DFT results

When ScGe₂InTe₅ (P3m1) is calculated with optB86b-vdW (remark: doubtful: it includes the strain energy of another functional's geometry), the formation energy is -0.45 eV per atom.

We ran DFT-r2SCAN on ZrNb2N3 (C2/m) and found that its formation energy is -1.46 eV per atom.

When sodium yttrium fluoride (NaYF₄) (R-3m) is calculated with SCAN, the formation energy is -3.98 eV per atom. Experiment gives NaYF4 (alloy, P-6) a formation enthalpy of -2311 kJ/mol (298 K, oxide melt solution calorimetry).

When MnFeCoSi (F-43m) is calculated with MACE-MPA-0 (machine-learned potential), the formation energy is -0.32 eV per atom.

We ran MACE-MPA-0 (machine-learned potential) on delta-molybdenum mononitride (P6₃mc) and found that its formation energy is -0.38 eV per atom. In experiments on MoN (phase not stated), the formation enthalpy is -70 kJ/mol.

We ran DFT (LDA) on Al2AsSb (P-4m2) and found that its formation energy is -0.28 eV per atom.

We ran BLYP on Co₂MgO₃ (P3m1) (remark: doubtful: it includes the strain energy of another functional's geometry) and found that its formation energy is -1.48 eV per atom.

We ran DFT-PBEsol on CoPdNi2Si2Ge2 (Pm) and found that its formation energy is -0.47 eV per atom.

When SbB₅N₆ (P-6m2) is calculated with PBE+D3(BJ), the formation energy is 0.68 eV per atom.

We ran PET-MAD-S 1.6 (machine-learned potential) on PbCdS2 (Pmn21) and found that its formation energy is -0.67 eV per atom.

We ran DFT (LDA) on SnTaPb₂O₆ (P4/mmm) (remark: doubtful: it includes the strain energy of another functional's geometry) and found that its formation energy is -2.06 eV per atom.

We ran DFT-r2SCAN on B2NAs (P3m1) (remark: doubtful: it includes the strain energy of another functional's geometry) and found that its formation energy is 0.28 eV per atom.

We ran DFT-PBEsol on CrB-type ZrCu and found that its formation energy is -0.14 eV per atom.

When RuW2NbO8 (Cmmm) is calculated with DFT (LDA), the formation energy is -2.31 eV per atom.

We ran SevenNet-l3i5 (machine-learned potential) on TlCo₂Li (P6₃/mmc) and found that its formation energy is 0.27 eV per atom.

We ran PET-OMat-S (machine-learned potential) on Pb₂Fe₃ (R-3m) and found that its formation energy is 0.29 eV per atom.